How well do first-principles methods describe NaAl5Ti2O12 (Pbam)?

### Density
| source | value | notes |
|---|---|---|
| r2SCAN meta-GGA | 3.64 g/cm³ | calculated |
| HSE06 hybrid DFT | 3.66 g/cm³ | calculated |
| r2SCANh | 3.67 g/cm³ | calculated |
| lab | 3.6 g/cm³ | single crystal, X-ray density, Weissenberg X-ray diffraction |

### Volume
| source | value | notes |
|---|---|---|
| HSE06 hybrid DFT | 10.12 Å³/atom | calculated |
| r2SCAN meta-GGA | 10.15 Å³/atom | calculated |
| r2SCANh | 10.07 Å³/atom | calculated |
| lab | 10.28 Å³/atom | diffraction |